Compound & Symmetry & System & Functional & Remark & Result & lab value \\
\hline
Mn$_2$Fe$_3$Pt$_5$ & P4/mmm, tetragonal & - & GGA-PBEsol & not the ground state & mass per unit volume 15.13 g/cm³; mean nearest-neighbour distance 2.660 Å; cell parameter a 2.734 Å; lattice parameter c 18.40 Å; average distance from the Pt site to its 12 nearest neighbors 2.691 Å & - \\
ZrSi$_5$Ge$_6$ & P3m1, trigonal & - & r²SCAN & - & mass per unit volume 4.090 g/cm³; mean nearest-neighbour distance 2.423 Å; cell parameter a 3.943 Å; lattice parameter c 20.13 Å; average distance from the Zr site to its 4 nearest neighbors 2.635 Å & - \\
MnBPb & P2$_1$/m, monoclinic & - & r²SCAN & - & mass per unit volume 8.428 g/cm³; mean nearest-neighbour distance 2.305 Å; cell parameter a 5.684 Å; length of lattice vector b 3.065 Å; lattice parameter c 6.282 Å; cell angle beta (conventional cell) 100.6 deg & - \\
NiFe3O6 & Cmmm & - & r²SCAN & not the ground state; doubtful & mass per unit volume 5.681 g/cm³; cell parameter a 6.880 Å; length of lattice vector b 9.481 Å; lattice parameter c 2.888 Å; average distance from the Fe site to its 4 nearest neighbors 1.852 Å & - \\
MnCu5Al & P4/mmm & - & GGA-PBEsol & not the ground state & mass per unit volume 7.208 g/cm³; mean nearest-neighbour distance 2.490 Å; cell parameter a 3.508 Å; lattice parameter c 7.481 Å; average distance from the Cu site to its first coordination shell 2.608 Å & - \\
β-CrPO$_4$ & - & spins alternating (010) planes & GGA-PBEsol & - & mass per unit volume 3.977 g/cm³; mean nearest-neighbour distance 1.607 Å & - \\
Mo4Te5S3 & Cm & - & r2SCAN+rVV10 & - & mass per unit volume 6.749 g/cm³; mean nearest-neighbour distance 2.534 Å; cell parameter a 28.09 Å; length of lattice vector b 3.395 Å; lattice parameter c 5.837 Å; cell angle beta (conventional cell) 98.72 deg & - \\
SrTaO$_2$ & C2/m, monoclinic & - & r²SCAN & - & mass per unit volume 9.339 g/cm³; mean nearest-neighbour distance 2.302 Å; cell parameter a 5.829 Å; length of lattice vector b 3.366 Å; lattice parameter c 5.784 Å; cell angle beta (conventional cell) 109.6 deg & - \\
InZrCu$_4$ & F$\bar{4}$3m, cubic & - & r²SCAN & - & mass per unit volume 8.729 g/cm³; mean nearest-neighbour distance 2.630 Å; cell parameter a 7.049 Å; average distance from the In site to its 16 nearest neighbors 2.955 Å & - \\
Hf$_3$Co$_2$Pt$_2$Si$_5$ & Pmm2, orthorhombic & - & r²SCAN & - & mass per unit volume 9.957 g/cm³; mean nearest-neighbour distance 2.420 Å; cell parameter a 4.058 Å; length of lattice vector b 8.153 Å; lattice parameter c 5.969 Å; average distance from the Pt site to its 8 nearest neighbors 2.606 Å & - \\
ordered AlP$_{0.5}$Sb$_{0.5}$ & P3m1, trigonal & - & r²SCAN & - & mass per unit volume 3.468 g/cm³; mean nearest-neighbour distance 2.464 Å; cell parameter a 4.104 Å; lattice parameter c 27.14 Å; average distance from the Al site to its 4 nearest neighbors 2.528 Å & - \\
Zr3Co3Zn2Hg & Amm2 & Amm2 order with 50% unlike pairs & r²SCAN & - & mass per unit volume 8.929 g/cm³; mean nearest-neighbour distance 2.592 Å; cell parameter a 6.595 Å; length of lattice vector b 12.33 Å; lattice parameter c 7.151 Å & - \\
CsNa$_2$NbSe$_4$ & I$\bar{4}$2m, tetragonal & - & GGA-PBEsol & - & mass per unit volume 3.776 g/cm³; mean nearest-neighbour distance 2.682 Å; cell parameter a 7.558 Å; lattice parameter c 9.050 Å; average distance from the Nb site to its 4 nearest neighbors 2.401 Å & - \\
C6H3I2NSe3 & P-1 & - & r2SCAN+D3(BJ) & - & mass per unit volume 3.529 g/cm³; mean nearest-neighbour distance 1.484 Å; cell parameter a 7.254 Å; length of lattice vector b 8.120 Å; lattice parameter c 9.996 Å; average distance from the Se site to its first coordination shell 1.772 Å & - \\
Y$_2$Sn$_3$Si$_2$ & C2/m, monoclinic & - & r²SCAN & - & mass per unit volume 5.965 g/cm³; mean nearest-neighbour distance 2.765 Å; cell parameter a 10.94 Å; length of lattice vector b 4.070 Å; lattice parameter c 7.404 Å; cell angle beta (conventional cell) 94.60 deg & - \\
MgCd$_2$Hg$_2$Se$_5$ & R3m, rhombohedral & - & HSE & - & mass per unit volume 6.053 g/cm³; mean nearest-neighbour distance 2.640 Å; cell parameter a 4.334 Å; lattice parameter c 52.87 Å; average distance from the Se site to its 4 nearest neighbors 2.651 Å & - \\
RbNa$_3$Ga$_4$H$_4$ & Pm, monoclinic & - & r²SCAN & doubtful & mass per unit volume 3.050 g/cm³; mean nearest-neighbour distance 1.970 Å; cell parameter a 7.192 Å; lattice parameter c 7.768 Å & - \\
CGeSi$_3$ & Imm2, orthorhombic & - & r²SCAN & - & mass per unit volume 3.524 g/cm³; mean nearest-neighbour distance 2.060 Å; cell parameter a 3.530 Å; length of lattice vector b 17.75 Å; lattice parameter c 5.079 Å; average distance from the C site to its 4 nearest neighbors 1.977 Å & - \\
LaCo$_2$Ge$_2$ & I4/mmm, tetragonal & - & GGA-PBEsol & - & mass per unit volume 8.071 g/cm³; mean nearest-neighbour distance 2.493 Å; cell parameter a 4.007 Å; lattice parameter c 10.30 Å; average distance from the La site to its 16 nearest neighbors 3.210 Å & a = 4.11, c = 10.26 Å (powder X-ray diffraction) \\
Sn$_3$SeTe$_2$ & P$\bar{3}$m1, trigonal & P3m1 order with 17% unlike pairs & GGA-PBEsol & - & mass per unit volume 6.539 g/cm³; mean nearest-neighbour distance 3.069 Å; cell parameter a 4.354 Å; lattice parameter c 21.35 Å & - \\
TiW$_2$ & P6$_3$/mmc, hexagonal & - & r²SCAN & - & mass per unit volume 13.40 g/cm³; mean nearest-neighbour distance 2.743 Å; cell parameter a 5.295 Å; lattice parameter c 8.486 Å; average distance from the W site to its first coordination shell 2.827 Å & - \\
Pb$_4$CdTe$_5$ & P$\bar{6}$m2, hexagonal & - & r²SCAN & - & mass per unit volume 6.360 g/cm³; mean nearest-neighbour distance 3.121 Å; cell parameter a 5.434 Å; lattice parameter c 32.25 Å; average distance from the Pb site to its 4 nearest neighbors 3.160 Å & - \\
Ru$_4$PtNi & Cm, monoclinic & Cm order with 50% unlike pairs & r²SCAN & - & mass per unit volume 13.62 g/cm³; mean nearest-neighbour distance 2.597 Å; cell parameter a 10.83 Å; length of lattice vector b 8.516 Å; lattice parameter c 7.086 Å; cell angle beta (conventional cell) 101.0 deg & - \\
NbRu$_2$Mg & Fm$\bar{3}$m, cubic & - & GGA-PBEsol & - & mass per unit volume 8.921 g/cm³; mean nearest-neighbour distance 2.683 Å; cell parameter a 6.195 Å; average distance from the Mg site to its 8 nearest neighbors 2.683 Å & - \\
Mg$_2$Hg$_2$S$_3$Se & Cmm2, orthorhombic & - & GGA-PBEsol & - & mass per unit volume 5.238 g/cm³; mean nearest-neighbour distance 2.490 Å; cell parameter a 8.311 Å; length of lattice vector b 8.335 Å; lattice parameter c 5.720 Å; average distance from the Hg site to its 4 nearest neighbors 2.575 Å & - \\
VZnCd2 & P4/mmm & - & r²SCAN & - & mass per unit volume 8.344 g/cm³; mean nearest-neighbour distance 2.870 Å; cell parameter a 4.058 Å; lattice parameter c 4.122 Å; average distance from the Zn site to its 12 nearest neighbors 2.885 Å & - \\
LuAgMo$_2$O$_8$ & P$\bar{3}$m1, trigonal & - & HSE & - & mass per unit volume 4.938 g/cm³; mean nearest-neighbour distance 1.856 Å; cell parameter a 5.922 Å; lattice parameter c 6.674 Å; average distance from the Lu site to its 6 nearest neighbors 2.206 Å & - \\
Ti$_4$NiAl$_5$ & P4/mmm, tetragonal & - & r²SCAN & - & mass per unit volume 4.213 g/cm³; mean nearest-neighbour distance 2.716 Å; cell parameter a 2.822 Å; lattice parameter c 19.06 Å; average distance from the Ti site to its 8 nearest neighbors 2.826 Å & - \\
Ta$_2$ZrS$_2$Se$_4$ & P3m1, trigonal & - & r2SCAN+D3(BJ) & - & mass per unit volume 6.722 g/cm³; mean nearest-neighbour distance 2.588 Å; cell parameter a 3.484 Å; lattice parameter c 19.58 Å; average distance from the Zr site to its 6 nearest neighbors 2.560 Å & - \\
Li$_7$VO$_6$ & R3, rhombohedral & - & r²SCAN & - & mass per unit volume 2.731 g/cm³; mean nearest-neighbour distance 1.884 Å; cell parameter a 5.438 Å; lattice parameter c 13.92 Å; average distance from the V site to its 6 nearest neighbors 1.909 Å & - \\
Zr$_2$IrCo & R$\bar{3}$m, rhombohedral & - & GGA-PBEsol & - & mass per unit volume 10.81 g/cm³; mean nearest-neighbour distance 2.785 Å; cell parameter a 4.548 Å; lattice parameter c 11.16 Å; average distance from the Zr site to its 8 nearest neighbors 2.787 Å & - \\
Ba$_2$PtCuSb$_2$ & P$\bar{6}$m2, hexagonal & - & GGA-PBEsol & - & mass per unit volume 7.532 g/cm³; mean nearest-neighbour distance 2.921 Å; cell parameter a 4.527 Å; lattice parameter c 9.649 Å; average distance from the Cu site to its 3 nearest neighbors 2.614 Å & - \\